Computed values

We ran PET-OMAD-S (machine-learned potential) on cobalt monoaluminide (CoAl) in R-3m and found that its volume is 11.2 Å³ per atom.
We ran DFT (PBE) on columbium (Nb) in Im-3m and found that its volume is 18.2 Å³ per atom. In the lab, Nb (Im-3m) shows a volume of 18.07 Å³/atom (diffraction).
We ran DFT (PBEsol) on wurtzite zinc monoselenide (P = 1 GPa) and found that its volume is 22.1 Å³ per atom. Experiment gives ZnSe (P63mc) at ambient pressure a volume of 22.39 Å³/atom (diffraction).
When TaGe in P63/mmc is calculated with optB88-vdW, the volume is 22.1 Å³ per atom.
We ran PBEsol+D3(BJ) on AlSb in F-43m and found that its volume is 28.3 Å³ per atom. In experiments on it, the volume is 28.86 Å³/atom (diffraction).
When WN in P63/mmc is calculated with PET-OMAD-S (machine-learned potential), the volume is 10.0 Å³ per atom. When WN (P-6m2) is measured, the volume is 10.23 Å³/atom (diffraction).
When AuIn2Sn in P-6m2 is calculated with DFT (PBE), the volume is 25.7 Å³ per atom.
We ran EAM (force field) on TiWCuNi in F-43m and found that its volume is 14.1 Å³ per atom.
When SrGa4 in I4/mmm is calculated with WC, the volume is 20.8 Å³ per atom. Experimentally, it has a volume of 21.22 Å³/atom (120 K, diffraction).
When MgZnTe2 in P-4m2 is calculated with PET-OMAD-S (machine-learned potential), the volume is 30.6 Å³ per atom.
When Sc3AlN4 in I4/mmm ((001) biaxial strain, ε = +1%) is calculated with MACE-MPA-0 (machine-learned potential), the volume is 10.9 Å³ per atom.
We ran PET-OMat-S (machine-learned potential) on zinc-blende CdTe in F-43m (-1.5% uniaxial strain along [001]) and found that its volume is 36.3 Å³ per atom. When unstrained CdTe (F-43m) is measured, the volume is 34.01 Å³/atom (diffraction).
When GaAlP2 in P3m1 (+1% uniaxial deformation along [0001]) is calculated with GFN1-xTB (tight binding), the volume is 22.1 Å³ per atom.
When TiNbAlC in P-6m2 is calculated with DFT (PBEsol), the volume is 13.9 Å³ per atom.
We ran DFT (PBEsol) on elemental tantalum (Ta) in Im-3m and found that its volume is 17.6 Å³ per atom. In the lab, it shows a volume of 18.06 Å³/atom (diffraction).
We ran MACE-MPA-0 (machine-learned potential) on Ti2InB in P63/mmc and found that its volume is 16.0 Å³ per atom.
When cubic lanthanum dihydride ((001) biaxial strain, ε = +2%) is calculated with DFT-LDA, the volume is 14.5 Å³ per atom. When unstrained LaH2 (Fm-3m) is measured, the volume is 15.17 Å³/atom (diffraction).
When zinc-blende gallium monophosphide is calculated with r2SCAN meta-GGA, the volume is 20.6 Å³ per atom. In experiments on it, the volume is 20.24 Å³/atom (diffraction).
We ran DFT-LDA on HfTaC2 in P4/mmm and found that its volume is 11.3 Å³ per atom.
When alpha′-Ag3In in Pm-3m (at 5 GPa) is calculated with r²SCAN+D3(BJ), the volume is 17.2 Å³ per atom. As measured, Ag3In (Pm-3m) at ambient pressure has a volume of 17.79 Å³/atom (diffraction).
When RbKH2 in P4/mmm is calculated with TPSS, the volume is 25.3 Å³ per atom.
We ran PET-OMAD-S (machine-learned potential) on O3-NaCoO2 in R-3m (-0.5% biaxial strain in the (0001) plane) and found that its volume is 9.2 Å³ per atom.
We ran DFT (PBEsol) on MgZnO2 in R3m (+2.25% uniaxial deformation along [11-20]) and found that its volume is 11.9 Å³ per atom.
We ran DFT (PBE) on rock-salt SrS in Fm-3m and found that its volume is 27.8 Å³ per atom. In the lab, it shows a volume of 27.27 Å³/atom (diffraction).